DFT results

Calculations on Ir2CoPdSi2 (No. 156) (under biaxial strain of -1% in the (0001) plane) with hybrid DFT (HSE06) (remark: doubtful) yield an atomic volume of 13.3 Å³/atom.
With MACE-MPA-0 (machine-learned potential), we obtain for Ba2HgAsBi (No. 36) an atomic volume of 37.2 Å³/atom.
With DFT (r2SCAN), we obtain for Hf3Zr3RuBi2 (P-62m) an atomic volume of 22.2 Å³/atom.
With DFT (r2SCAN), we obtain for Ge3Si4C3 (Cm) (+1.5% biaxial strain in the (100) plane) an atomic volume of 14.6 Å³/atom.
With DFT (r2SCAN), we obtain for TaNbB4 (Cmmm) an atomic volume of 9.2 Å³/atom.
With HSE06+D3, we obtain for Br (Cmce) an atomic volume of 35.8 Å³/atom. As measured, it has a volume of 31.89 Å³/atom (5 K, diffraction).
Calculations on Rh2AgGe (No. 225) with SevenNet-l3i5 (machine-learned potential) yield an atomic volume of 15.0 Å³/atom.
Calculations on InAl5P3Sb3 (No. 156) with DFT (PBEsol) yield an atomic volume of 25.4 Å³/atom.
Calculations on TlGaSTe (No. 156) (under biaxial strain of +1% in the (0001) plane) with rev-vdW-DF2 yield an atomic volume of 29.6 Å³/atom.
With PET-OMat-S (machine-learned potential), we obtain for Nb4Pb3 (No. 139) an atomic volume of 22.3 Å³/atom.
Calculations on Mg2Y3Sn (P-3m1) (+1.2% biaxial strain in the (0001) plane) with DFT (PBEsol) yield an atomic volume of 26.3 Å³/atom.
Calculations on CaSc2Pt3 (No. 123) (-3% [001] uniaxial strain) with DFT (r2SCAN) yield an atomic volume of 18.7 Å³/atom.
With rVV10, we obtain for C12H16CdN2O8 (No. 12) an atomic volume of 9.6 Å³/atom. Experimentally, C12H16CdN2O8 (C2/m) has a volume of 9.86 Å³/atom (293 K, diffraction).
Calculations on rock-salt GaTe (Fm-3m) (at 2 GPa) with HISS yield an atomic volume of 24.1 Å³/atom. In the lab, GaTe (C2/m) at ambient pressure shows a volume of 29.94 Å³/atom (diffraction).
Calculations on Ag2LaSbTe3S (No. 6) with rVV10 yield an atomic volume of 29.2 Å³/atom.
Calculations on W2TiMoS8 (No. 25) with rev-vdW-DF2 yield an atomic volume of 18.2 Å³/atom.